Calculated properties

Crystal, Symmetry, System, Method, Remark, Result, expt.
C15 CaPt2, Fd-3m, -, PBEsol, -, electronic DOS in a window of about ±0.2 eV centered on the Fermi energy 0.716 states/eV per atom; arithmetic mean of the Voigt and Reuss shear moduli 67.66 GPa; polycrystalline Young's modulus (Hill) 176.8 GPa; elastic modulus C11 222.4 GPa; elastic modulus C12 117.6 GPa; elastic modulus C44 80.28 GPa, -
hexagonal LaYH6O6, "P-6, hexagonal", under biaxial strain of +2.4% in the (0001) plane, r2SCAN, -, electron effective mass m* 0.60 m_0, -
Ga3V3N8, P-6, -, PBE, -, volume 13.2 Å^3/atom, -
orthorhombic ordered Hf0.25Zr0.25Ti0.5O2, "C222, orthorhombic", +1.6% [001] uniaxial strain, PBE, doubtful, electron effective mass m* 0.74 m_0, -
rhombohedral B4PAs2Sb, "R3m, rhombohedral", -, PET-MAD-S 1.6 (machine-learned potential), -, arithmetic mean of the Voigt and Reuss shear moduli 113.0 GPa; polycrystalline Young's modulus (Hill) 264.3 GPa; elastic modulus C11 294.7 GPa; elastic modulus C12 61.06 GPa; elastic modulus C13 40.08 GPa; elastic modulus C33 330.0 GPa, -
monoclinic ordered Hg0.5Zn0.5S, "Cm, monoclinic", under biaxial strain of +1.6% in the (001) plane, r2SCAN, -, volume 22.9 Å^3/atom, -
h-BN-type MgO, -, -, PBE+D3(BJ), -, volume 11.1 Å^3/atom, "MgO (Fm-3m): volume 9.35 Å³/atom (300 K, diffraction)"
monoclinic ordered W0.5Mo0.5O3, "P21/m, monoclinic", "P21/m chemical order, 33% hetero-pairs", LDA, doubtful: it includes the strain energy of another functional's geometry, formation enthalpy -2.29 eV per atom, -
elpasolite Cs2AgSbCl6, -, -, r2SCAN, -, volume 30.6 Å^3/atom, "volume 30.32 Å³/atom (213 K, diffraction)"
orthorhombic Rb2Au2Ti2PN3, "Fmm2, orthorhombic", -, PBEsol, doubtful, electron effective mass m* 0.67 m_0, -
YLaAl2O6, P-3m1, -, PBE, without LO-TO splitting, ω_max(Γ) 856 cm^-1, -
MoTe2, -, atomically thin sheet, r2SCAN, -, workfunction 4.64 eV, -
monoclinic ordered Ta2.5Nb0.5CN2, "Cm, monoclinic", -, LDA, -, calculated VBM–CBM gap 0.00 eV, -
InAlO3, -, sheet, HSE06, -, calculated VBM–CBM gap 1.97 eV, -
rhombohedral Sn2Si2CGe3, "R3m, rhombohedral", -, r2SCAN, -, electronic DOS in a window of about ±0.2 eV centered on the Fermi energy 0.158 states/eV per atom, -
MgZn3O4, P3m1, -, HSE06@PBE, -, calculated minimum direct band gap 2.817 eV, "MgZn3O4 (alloy, P63mc): band gap 3.83 eV (film, optical absorption)"
Ca3Hf3Cd2C2, P-4m2, "+3% biaxial strain in the (001) plane, other dimensions held", PBEsol, -, E_strain 21.38 meV per atom; mean biaxial stress (tension positive) 5.244 GPa, -
orthorhombic Fe2Co2PtNi, "Amm2, orthorhombic", under biaxial strain of -2% in the (001) plane, MACE-MPA-0 (machine-learned potential), -, volume 12.2 Å^3/atom, -
hexagonal VSnS2Se2, "P-6m2, hexagonal", at 6 GPa, PBE+D3(BJ), -, DOS at the Fermi level 0.417 states/eV per atom; spin polarization near E_F -58.70 %; highest spin magnetic moment among all atomic sites 0.623 μ_B, -
In3GaN4, P3m1, +1.2% biaxial strain in the (10-10) plane, PBEsol, -, volume 14.7 Å^3/atom, -
orthorhombic Ti3MoSi8, "Amm2, orthorhombic", -, PBE, -, calculated VBM–CBM gap 0.00 eV, -
orthorhombic Ca2PtZn, "Amm2, orthorhombic", -, PBE, -, electronic DOS in a window of about ±0.2 eV centered on the Fermi energy 0.567 states/eV per atom; ⟨v_F⟩ 4.848 10⁵ m/s, -
hexagonal FePd, "P63/mmc, hexagonal", -, EAM (force field), without LO-TO splitting, ω_max(Γ) 240 cm^-1, -
orthorhombic KYTi2O6, "Amm2, orthorhombic", -, r2SCAN, -, density ρ 4.518 g/cc; average nearest-neighbor distance ⟨d_NN⟩ 2.018 angstrom; lattice constant a 7.711 angstrom; cell parameter along the b axis 5.486 angstrom; lattice parameter c 5.556 angstrom; avg. NN distance at the Ti site (6 neighbors) 1.958 angstrom, -